DFT results

[GW (G0W0@PBE)] MgZnO2 (space group P3m1): calculated Eg = 3.45 eV; vs observed: Mg0.5Zn0.5O (alloy): band gap = 4.5 eV (film)
[PBEsol] WSeTe (space group P-6m2, hexagonal), in the ReSeTe lattice: calculated Eg = 0.46 eV
[HSE06] wurtzite AlAs (space group P63mc): calculated Eg = 2.43 eV; vs observed: AlAs (F-43m): band gap = 2.16 eV (approximate)
[HSE06@PBE] CdTe (space group P6422): calculated Eg = 0.86 eV; vs observed: CdTe (F-43m): band gap = 1.45 eV (298 K)
[mBJ] cubic BaZrO3 (space group Pm-3m): calculated Eg = 4.13 eV; vs observed: optical gap = 4.76 eV (assuming an indirect gap, at an unstated temperature, from a Tauc plot of transmission, on a single crystal)
[PBE] Al3NPAs (space group P3m1, trigonal), (0001)-plane biaxial strain: -1%: calculated Eg = 0.00 eV
[PBE] NaMgNdHg (space group F-43m, cubic), +2% strain applied along the [001] axis (remark: not the ground state): calculated Eg = 0.00 eV
[GW (G0W0@PBE)] HfSiO4 (space group Cmmm, orthorhombic): calculated Eg = 3.67 eV; vs observed: HfSiO4 (amorphous): band gap = 6.0 eV